Computed values

At the SCAN level, ordered GaP0.5Sb0.5 [R-3m] (remark: doubtful: it includes the strain energy of another functional's geometry) shows a formation energy from the elements of 0.03 eV per atom.
According to PBE, InAlN2 [P3m1] has an average volume per atom of 13.2 Å^3/atom.
According to PBEsol, HfVSe4 [Pc] (-0.75% biaxial strain in the (001) plane) has a unit cell dimension a of 6.216 angstrom, a lattice parameter b of 6.205 angstrom, a unit cell dimension c of 6.655 angstrom, a crystal density of 7.085 g cm⁻³, a mean nearest-neighbour distance of 2.440 angstrom and a shortest Se nearest-neighbour distance of 2.364 angstrom.
According to HSE06@PBE, LaTaO4 [Cmc21] (+1.5% biaxial strain in the (001) plane) has a theoretical band gap of 5.13 eV.
According to PBEsol, NbO6Sr2Ti [I4/m] (remark: doubtful: it includes the strain energy of another functional's geometry) has a formation energy from the elements of -3.13 eV per atom.
According to r²SCAN, AsAu6O8Sb [P23] has a density of states within about 0.4 eV of the Fermi energy of 0.459 states/eV per atom.
According to PBEsol, hafnium(IV) oxide (HfO2) [P4_2/mnm] (on the lattice of TiO2) (remark: without LO-TO splitting) has a highest-frequency Γ mode without LO–TO splitting of 1023 cm^-1. In the lab, unstrained HfO2 (P21/c) shows a highest zone-centre phonon of 773 cm⁻¹ (Raman scattering).
At the r²SCAN level, CoNa2O4Sn [C2/m] (+2% biaxial strain in the (001) plane, other dimensions held) shows a largest local magnetic moment (spin contribution) of 2.584 μB, an energy relative to the unstrained structure of 6.953 meV per atom and a mean in-plane stress σ∥ (positive = tensile) of 4.729 GPa.
According to PBE, CN2Ta2W [Pm] (+1.2% biaxial strain in the (010) plane) has a density of states within about 0.2 eV of the Fermi energy of 0.143 states/eV per atom, an energy relative to the unstrained structure of 6.336 meV per atom and a mean in-plane stress σ∥ (positive = tensile) of 7.829 GPa.
According to LDA (VWN), AsFeOsSb3 [Pm] (+3% uniaxial strain along [010]) has a density of states within about 0.2 eV of the Fermi energy of 0.430 states/eV per atom.
At the PBE+D3(BJ) level, Ru2ClBr5 [Amm2] (-1% uniaxial strain along [100]) shows an average volume per atom of 25.3 Å^3/atom.
At the PET-MAD-S 1.6 (machine-learned potential) level, AgTlTe [Pnma] shows a softest optical mode frequency at q = 0 (negative if unstable) of 22.96 cm^-1.
At the LDA (VWN) level, Ir2NiSi6 [I4/mmm] shows a density of states within about 0.2 eV of the Fermi energy of 0.271 states/eV per atom.
At the PBEsol level, ordered Mg0.25Cd0.5Zn0.25S [P3m1] (-3.6% uniaxial strain along [11-20]) shows an average volume per atom of 22.5 Å^3/atom.
According to PBE+SOC, Al4P2AsSb [P-42m] has a harmonic mean of the directional hole effective masses of 0.235 mₑ.
According to WC, InRbSe [Cmcm] (on the lattice of RbAuSe) (remark: doubtful) has a density of states within about 0.2 eV of the Fermi energy of 0.346 states/eV per atom.
At the PBE level, O8Si3Ti [C2] shows an average electron effective mass of 4.68 mₑ.
According to PET-OMat-S (machine-learned potential), CsSrBr3 [P1] has an average volume per atom of 44.1 Å^3/atom.
At the EAM (force field) level, AuPt [P-6m2] (+0.75% biaxial strain in the (0001) plane) shows an energy relative to the unstrained structure of 1.496 meV per atom and a mean in-plane stress σ∥ (positive = tensile) of 1.844 GPa.
According to EAM (force field), Fe3Ni5Pt4 [Amm2] (+4.5% biaxial strain in the (010) plane) has an average volume per atom of 12.6 Å^3/atom.
According to PBE, CrMoCN [R3m] has an average volume per atom of 9.7 Å^3/atom.
At the PBEsol level, CdMnTe2 [Pmn2_1] (remark: not the ground state) shows a largest local magnetic moment (spin contribution) of 4.255 μB.
According to PBE, Ni4PtRuSi6 [I-42m] has a density of states within about 0.4 eV of the Fermi energy of 0.477 states/eV per atom.
According to PBE, a sheet of Bi4SeTe5 (+2.4% uniaxial strain in its plane, at right angles to a shortest lattice vector) has a conduction band minimum below the vacuum level of 4.63 eV.
At the r²SCAN+rVV10 level, InOY3 [Pm-3m] shows a ν_VRH of 0.253, an aggregate compressional wave velocity VP of 5.100 km s⁻¹, a S-wave velocity of the polycrystalline material of 2.934 km s⁻¹ and a Debye characteristic temperature from elastic data of 348.8 K.
At the GFN1-xTB (tight binding) level, PbSi2N4 [I-42d] shows a softest optical mode frequency at q = 0 (negative if unstable) of 86.52 cm^-1.
According to PBE, O3TlY [R32] has a harmonic mean of the directional hole effective masses of 1.906 mₑ.
According to PBE, AgHgAsS3 [Cc] (+1% biaxial strain in the (001) plane) has a unit cell dimension a of 6.852 angstrom, a lattice parameter b of 11.63 angstrom, a unit cell dimension c of 7.862 angstrom, a crystal density of 5.554 g cm⁻³, a mean nearest-neighbour distance of 2.380 angstrom and a shortest As nearest-neighbour distance of 2.288 angstrom. In the lab, AgHgAsS3 (Cc) shows a = 6.643, c = 7.732 Å (X-ray diffraction, on the paper's own axes). In the lab, unstrained AgHgAsS3 (laffittite, Cc) shows a density of 6.11 g/cm³.
At the Stillinger-Weber (force field) level, ordered Cd0.5Zn0.5S0.5Se0.5 [Pmm2] (+1% biaxial strain in the (010) plane) shows an average volume per atom of 24.1 Å^3/atom.
At the PET-OMat-S (machine-learned potential) level, BaSrHf2Au4Bi4 [R3m] shows an average volume per atom of 29.8 Å^3/atom.
At the PBEsol level, a sheet of InSbSeTe2 shows a theoretical minimum direct energy gap of 0.605 eV.
At the PBEsol level, CsSb2Se4 [P-1] (+2% biaxial strain in the (001) plane) shows an average volume per atom of 30.5 Å^3/atom.